{"compound": "SrIn₂O₄", "space_group": "No. 11", "measured": "SrIn2O4 (Pnma): volume = 13.10 Å³/atom (diffraction)", "method": "MACE-MPA-0 (machine-learned potential)", "cell volume per atom [A^3/atom]": 15.2}